Computed values

formula & space group & case & method & remark & result & lab value \\
\hline
Co$_3$MnPt$_3$Re$_2$V$_3$ & P$\bar{1}$ & - & PBEsol & doubtful: it relaxed to a cell whose proportions differ from the given one's by over 8% & density of states within about 0.4 eV of the Fermi level 0.820 states/eV per atom; spin polarisation near the Fermi level 2.21 %; shear modulus (Hill average) 157.7 GPa; Young's modulus (Hill average) 395.6 GPa; highest zone-centre vibration of the computed cell 286.3 cm⁻¹; largest spin moment on one atom 2.347 μB & - \\
Co$_7$Cu$_3$ & P3m1 & Ni$_{Co}$ (site 7 of 7), 14.3% Ni & HSE06 & doubtful: the cell isn't fully relaxed & density of states within about 0.4 eV of the Fermi level 0.377 states/eV per atom; spin polarisation near the Fermi level -39.31 %; net spin moment of the cell 12.36 μB; largest spin moment on one atom 2.130 μB & - \\
SrMg2Ag9 & C2/m & - & r²SCAN+D3(BJ) & - & density of states within about 0.4 eV of the Fermi level 0.311 states/eV per atom & - \\
TaIr2Cu & I4/mmm & Pd substituting for Ir, 1 in 16 & BLYP & - & density of states within about 0.4 eV of the Fermi level 0.515 states/eV per atom & - \\
C$_3$Cu$_2$S$_3$ & P$\bar{1}$ & Si$_{C}$ (site 3 of 3), 16.7% Si & LDA & - & density of states within about 0.4 eV of the Fermi level 0.258 states/eV per atom & - \\
C$_4$NbSi$_2$W & P3m1 & - & r²SCAN+D3(BJ)-ATM & - & density of states within about 0.4 eV of the Fermi level 0.336 states/eV per atom & - \\
O$_3$TiY & R3c & - & r2SCAN & - & density of states within about 0.4 eV of the Fermi level 0.286 states/eV per atom; spin polarisation near the Fermi level 97.77 %; highest zone-centre vibration of the computed cell 539.2 cm⁻¹; largest spin moment on one atom 0.707 μB; energy of mixing from Ti2O3 and Y2O3 in the R-3c structure 17.38 meV/atom & O3TiY (Pnma): ordered moment 0.753 μB (for Ti, 2 K, neutron powder diffraction) \\
BiTi$_6$Zn & Pm$\bar{3}$ & Mg$_{Bi}$, 1 in 4 & HSE06 & doubtful: the average over energy may be far from the value at the Fermi level itself, and can even change the other way & density of states within about 0.4 eV of the Fermi level 0.977 states/eV per atom & - \\
Pt3Cu2Al10 & C2/m & neutral Al-on-Pt antisite (site 1 of 2), 45-atom cell & r2SCAN & - & density of states within about 0.4 eV of the Fermi level 0.319 states/eV per atom & - \\
Fe$_2$O$_9$SnSr$_3$ & P$\bar{3}$ & neutral V$_{Sr}$ (site 2 of 2), 45-atom cell & r2SCAN & - & density of states within about 0.4 eV of the Fermi level 0.187 states/eV per atom; net spin moment of the cell 22.01 μB; largest spin moment on one atom 3.505 μB & - \\
Co$_2$HfNiSi$_5$ & P3m1 & Ge$_{Si}$ (site 5 of 5), 1 in 20 & rev-vdW-DF2 & - & density of states within about 0.4 eV of the Fermi level 0.382 states/eV per atom & - \\
Ag$_2$CaIn$_5$ & Immm & Zn$_{Ag}$, 1 in 6 & HSE06 & - & density of states within about 0.4 eV of the Fermi level 0.273 states/eV per atom & - \\
Cu$_2$InNi & P4/mmm & - & r2SCAN & - & density of states within about 0.4 eV of the Fermi level 0.432 states/eV per atom & - \\
RuV$_{11}$ & C2/m & Fe$_{V}$ (site 3 of 5), 1 in 22 & PBEsol & - & density of states within about 0.4 eV of the Fermi level 1.175 states/eV per atom & - \\
Sb$_3$Sc$_{10}$Sn$_3$ & P31m & In$_{Sb}$, 1 in 9 & r2SCAN & - & density of states within about 0.4 eV of the Fermi level 0.744 states/eV per atom & - \\
6R-S$_2$Ta & R3m & - & r²SCAN-L & - & density of states within about 0.4 eV of the Fermi level 0.535 states/eV per atom & - \\
Mg2YCu9 & C2/m & neutral Mg vacancy, 36-atom cell & r2SCAN & - & density of states within about 0.4 eV of the Fermi level 0.406 states/eV per atom & - \\
Al$_8$Co$_3$MnNi$_4$ & I4/mmm & - & PBEsol & - & density of states within about 0.4 eV of the Fermi level 0.528 states/eV per atom; spin polarisation near the Fermi level 3.56 %; largest spin moment on one atom 0.301 μB; energy of mixing from MnNiAl2 and CoNiAl2 in the P4/mmm structure 1.596 meV/atom; shear modulus (Hill average) 99.28 GPa; Young's modulus (Hill average) 251.7 GPa & - \\
Ti3IrPdIn3 & P-6 & - & vdW-DF2 & - & density of states within about 0.4 eV of the Fermi level 0.804 states/eV per atom & - \\
C$_2$N$_4$Nb$_3$Ti$_3$ & Pm & neutral V$_{N}$ (next to 5 Nb and 1 Ti), 24-atom cell & BEEF-vdW & - & density of states within about 0.4 eV of the Fermi level 0.401 states/eV per atom & - \\
AuLaNi$_4$ & P$\bar{6}$m2 & neutral V$_{La}$, 36-atom cell & BEEF-vdW & doubtful: the average over energy may be far from the value at the Fermi level itself, and can even change the other way & density of states within about 0.4 eV of the Fermi level 1.067 states/eV per atom & - \\
Hf2TaIr & P4/mmm & - & PBEsol & - & density of states within about 0.4 eV of the Fermi level 0.842 states/eV per atom & - \\
RhNi2Zn3 & P4/mmm & - & WC & - & density of states within about 0.4 eV of the Fermi level 0.418 states/eV per atom & - \\
Ca5Ir2Bi & Fmmm & neutral Ir vacancy, 32-atom cell & LDA & - & density of states within about 0.4 eV of the Fermi level 0.463 states/eV per atom & - \\